First-principles data

Task: estimate the MACE-MPA-0 (machine-learned potential) result for Pd₆Cu₂B in Fm-3m, no. 225 (remark: without LO-TO splitting).
Answer: top zone-centre optical mode 573 cm⁻¹

Task: estimate the PET-OMAD-S+D3(BJ) (machine-learned potential) result for Hf₃SnS₅Se₃ in P3m1, no. 156 (remark: without LO-TO splitting).
Answer: top zone-centre optical mode 326 cm⁻¹

Q: What does r²SCAN give for Co2BC3 in Fmmm (remark: doubtful; without LO-TO splitting)?
A: The top zone-centre optical mode is 1357 cm⁻¹.

Q: What does PET-MAD-S 1.6+D3(BJ) (machine-learned potential) give for CO2 in P42/mnm (at 1 GPa) (remark: without LO-TO splitting)?
A: The top zone-centre optical mode is 2285 cm⁻¹.
As measured, CO2 (alpha-CO2 (cubic), Pa-3) has a highest zone-centre phonon of 2344 cm⁻¹ (film, 65 K, infrared transmission spectroscopy).

Q: What does PET-OMAD-S (machine-learned potential) give for Hf4B3C in Pm-3m (remark: without LO-TO splitting)?
A: The top zone-centre optical mode is 592 cm⁻¹.

Task: estimate the rVV10 result for C₂H₂N₆O₄ in P2₁/c, no. 14 (pressurized to 3 GPa) (remark: without LO-TO splitting).
Answer: top zone-centre optical mode 3120 cm⁻¹

Task: estimate the PET-OMat-S (machine-learned potential) result for Sr3Y2MoO9 in P-3m1 (remark: without LO-TO splitting).
Answer: top zone-centre optical mode 773 cm⁻¹

Q: What does DFT-LDA give for half-Heusler MgCuSb in F-43m, no. 216 ((001) biaxial strain, ε = +3%) (remark: without LO-TO splitting)?
A: The top zone-centre optical mode is 232 cm⁻¹.

Task: estimate the GGA-PBEsol result for Sr₂ScIn₃O₈ in R-3m, no. 166 (remark: without LO-TO splitting).
Answer: top zone-centre optical mode 587 cm⁻¹

Task: estimate the SevenNet-l3i5+D3(BJ) (machine-learned potential) result for C₂H₈CdI₂N₄Te₂ in P2₁/c, no. 14 (remark: without LO-TO splitting).
Answer: top zone-centre optical mode 3487 cm⁻¹

Task: estimate the SevenNet-l3i5 (machine-learned potential) result for Y2CuPtGa4Al8 in I4/mmm (remark: without LO-TO splitting).
Answer: top zone-centre optical mode 325 cm⁻¹

Q: What does SevenNet-l3i5 (machine-learned potential) give for CsMg2Cu2As3 in Pmmm (remark: without LO-TO splitting)?
A: The top zone-centre optical mode is 268 cm⁻¹.

Q: What does SevenNet-l3i5+D3(BJ) (machine-learned potential) give for NiHgF₆ in R-3, no. 148 (remark: without LO-TO splitting)?
A: The top zone-centre optical mode is 502 cm⁻¹.

Q: What does EAM (force field) give for Ti4FeCo3 in P4/mmm (remark: without LO-TO splitting)?
A: The top zone-centre optical mode is 271 cm⁻¹.

Q: What does PET-OMat-S (machine-learned potential) give for SnGeSi₂N₄ in I-4, no. 82 (remark: without LO-TO splitting)?
A: The top zone-centre optical mode is 924 cm⁻¹.

Task: estimate the GGA-PBEsol result for Lu₂ScAlO₆ in C2/m, no. 12 (+3% axial strain along [010] at fixed cross-section) (remark: without LO-TO splitting).
Answer: top zone-centre optical mode 681 cm⁻¹

Task: estimate the MACE-MPA-0 (machine-learned potential) result for Cu2ZnO3 in P-3m1 (remark: without LO-TO splitting).
Answer: top zone-centre optical mode 408 cm⁻¹

Task: estimate the rVV10 result for CI₃F₃Ge in C2/m, no. 12 (remark: without LO-TO splitting).
Answer: top zone-centre optical mode 1039 cm⁻¹

Task: estimate the GGA-PBEsol result for ScIrRuB₂ in I-4m2, no. 119 (remark: without LO-TO splitting).
Answer: top zone-centre optical mode 512 cm⁻¹

Q: What does GGA-PBEsol give for HgSiSe in P3m1, no. 156 (remark: without LO-TO splitting)?
A: The top zone-centre optical mode is 303 cm⁻¹.

Q: What does PET-OMat-S (machine-learned potential) give for Co₃Al₃Si in R-3m, no. 166 (remark: without LO-TO splitting)?
A: The top zone-centre optical mode is 432 cm⁻¹.

Q: What does SevenNet-0 (machine-learned potential) give for InAlSe₂ in I-42d, no. 122 (remark: without LO-TO splitting)?
A: The top zone-centre optical mode is 356 cm⁻¹.

Q: What does PET-MAD-S 1.6 (machine-learned potential) give for CdSr₄O₅ in C2/m, no. 12 (remark: without LO-TO splitting)?
A: The top zone-centre optical mode is 429 cm⁻¹.

Q: What does PET-OMat-S (machine-learned potential) give for V₄Mo₃Ni in P4/mmm, no. 123 (remark: without LO-TO splitting)?
A: The top zone-centre optical mode is 295 cm⁻¹.